Computed values

HSE06 run on In2AgZn [Pm, no. 6], with the lattice vectors of Au2AgZn finished: electronic density of states near the Fermi level (within about 0.2 eV) = 0.315 states/eV per atom, average Fermi velocity = 10.92 10⁵ m/s
r²SCAN run on ScTaN2 [P63/mmc] finished: theoretical bandgap = 0.00 eV
PET-MAD-S 1.6 (machine-learned potential) run on MgCdZnSe3 [Imm2, no. 44] finished: volume per atom = 25.9 Å³/atom
DSH run on YSF [P63mc, no. 186] finished: theoretical lowest direct band-gap energy E_dir = 5.511 eV
HSE06 run on TiNbMoAl [P4mm] finished: volume per atom = 16.3 Å³/atom
r²SCAN run on Nb2Ru2CN3 [P2/m] finished: volume per atom = 10.3 Å³/atom
MS-B86bl run on YTiMoIr2 [I-4m2, no. 119] finished: heat of formation = -0.58 eV/atom
PET-OMAD-S (machine-learned potential) run on Y2In2AlN5 [R-3m, no. 166] finished: volume per atom = 12.4 Å³/atom
TM run on PbZnSn2Se4 [Pmmm], on the lattice of PbCdSn2Se4 finished: theoretical bandgap = 0.00 eV
PBEsol run on Ba3La [P-6m2], on the lattice of Ba3Sr finished: electronic density of states near the Fermi level (within about 0.2 eV) = 1.679 states/eV per atom, Drude ħω_p (rms average over x, y and z) = 2.265 eV, ħω_p,ab = 2.328 eV, ħω_p,c = 2.134 eV, ⟨ρλ⟩ (orientational average) = 27.61 10⁻¹⁶ Ω m², in-plane ρ0 × λ (⊥ c) = 25.41 10⁻¹⁶ Ω m²
r²SCAN run on As2O3 [P31c, no. 159], P = 5 GPa finished: volume per atom = 13.0 Å³/atom [observed: As2O3 (P21/c) at ambient pressure: volume 15.41 Å³/atom (diffraction)]
HSE06 run on MgAg2SnSe4 [I-4, no. 82] finished: theoretical bandgap = 1.19 eV
PBEsol run on MgScGa2 [P4/mmm, no. 123] finished: heat of formation = -0.50 eV/atom
PBEsol run on Y2SnSe4 [C2/m, no. 12] finished: incompressibility = 44 GPa
PET-OMAD-S (machine-learned potential) run on Mg2Zn3O5 [Imm2, no. 44] finished: G_Hill = 41.81 GPa, E_Hill = 113.4 GPa, Poisson's ratio (Voigt–Reuss–Hill average) = 0.356, polycrystalline P-wave velocity = 6.421 km/s, polycrystalline transverse sound velocity = 3.032 km/s, θD^el = 445.5 K
PBEsol run on TaTiHfNb3Si4 [Pm] finished: incompressibility = 193 GPa
PBEsol run on KAgCdS2 [P2/c, no. 13] finished: polycrystalline transverse sound velocity = 1.444 km/s, θD^el = 163.6 K
r²SCAN run on InAl3O6 [Cm] finished: volume per atom = 10.5 Å³/atom
HSE06 run on MgZnHg2O4 [P-1, no. 2] finished: volume per atom = 13.3 Å³/atom
r²SCAN+D3(BJ) run on C3H12GaN [R3m, no. 160] (remark: without LO-TO splitting) finished: maximum zone-center phonon frequency (no LO-TO splitting) = 3136 cm^-1
r²SCAN run on Fe2Co [Fd-3m, no. 227], with the lattice vectors of Fe2Pd finished: net magnetization = 2.45 Bohr magnetons per atom
r²SCAN run on Zn4SSe3 [I-42m, no. 121], +2% [001] uniaxial strain, lateral dimensions fixed (remark: without LO-TO splitting) finished: maximum zone-center phonon frequency (no LO-TO splitting) = 286 cm^-1
PET-OMat-S (machine-learned potential) run on V3Ni2 [I4/mmm] finished: volume per atom = 12.2 Å³/atom
r²SCAN run on ScAsSe3 [P21/m, no. 11] finished: orientationally averaged effective hole mass (harmonic average) = 0.379 m0, G_Hill = 18.27 GPa, E_Hill = 47.50 GPa, Poisson's ratio (Voigt–Reuss–Hill average) = 0.300, polycrystalline P-wave velocity = 3.663 km/s
PBEsol run on Nb2V3Al [R-3m, no. 166] finished: electronic density of states near the Fermi level (within about 0.2 eV) = 1.019 states/eV per atom, G_Hill = 70.90 GPa, E_Hill = 188.3 GPa, C11 = 264.9 GPa, C12 = 167.0 GPa, C13 = 111.6 GPa
LDA run on B2NP [R3m, no. 160] finished: theoretical bandgap = 0.16 eV
MACE-MPA-0 (machine-learned potential) run on CuIn [P63/mmc, no. 194], +1.5% [1-100] uniaxial strain finished: lowest zone-centre optic mode frequency (negative when imaginary) = 91.26 cm^-1
PBEsol run on Ti3Te [Pm-3n, no. 223] finished: Poisson's ratio (Voigt–Reuss–Hill average) = 0.407
SevenNet-l3i5 (machine-learned potential) run on BaPdPbSi2 [I4mm, no. 107] finished: G_Hill = 19.26 GPa, E_Hill = 52.00 GPa, C11 = 96.73 GPa, C12 = 41.73 GPa, C13 = 45.56 GPa, C33 = 67.36 GPa
PBEsol run on Ge5C [P21], +3% uniaxial strain along [010] (remark: without LO-TO splitting) finished: maximum zone-center phonon frequency (no LO-TO splitting) = 524 cm^-1
r²SCAN run on K2Be2PAs [P-6m2] finished: heat of formation = -0.54 eV/atom
HSE03 run on LaYMn2Os2P4 [C222] (remark: without LO-TO splitting) finished: maximum zone-center phonon frequency (no LO-TO splitting) = 484 cm^-1